{"formula": "ordered BeSiP₀.₅Sb₁.₅", "sg": "C2", "xc": "PBEsol", "volume [Å³ per atom]": 22.0}
{"formula": "ZnAl₂SnO₆", "sg": "P3̄m1", "case": "(0001) plane strained biaxially by +1.6%", "xc": "r²SCAN+D3(BJ)", "volume [Å³ per atom]": 11.1}
{"formula": "ZrNbAlGa₃", "sg": "R3m", "xc": "HSE06", "volume [Å³ per atom]": 16.2}
{"formula": "HfThCl₈", "sg": "I4̄m2", "xc": "CAM-B3LYP+SOC", "volume [Å³ per atom]": 25.8}
{"formula": "LaIBr2", "sg": "Cmc21", "case": "-1% uniaxial strain along [100]", "xc": "HSE06+D3(BJ)", "volume [Å³ per atom]": 32.5}
{"formula": "LiInO₂", "sg": "R3̄m", "xc": "r2SCAN", "volume [Å³ per atom]": 10.9}
{"formula": "BaRu₂GeAs", "sg": "I4mm", "xc": "PET-OMat-S (machine-learned potential)", "volume [Å³ per atom]": 21.9}
{"formula": "hexagonal LiO", "sg": "P63/mmc", "case": "+0.8% biaxial strain in the (10-10) plane", "xc": "PBEsol", "volume [Å³ per atom]": 8.1, "observed": "unstrained LiO (P63/mmc): volume = 8.37 Å³/atom (diffraction)"}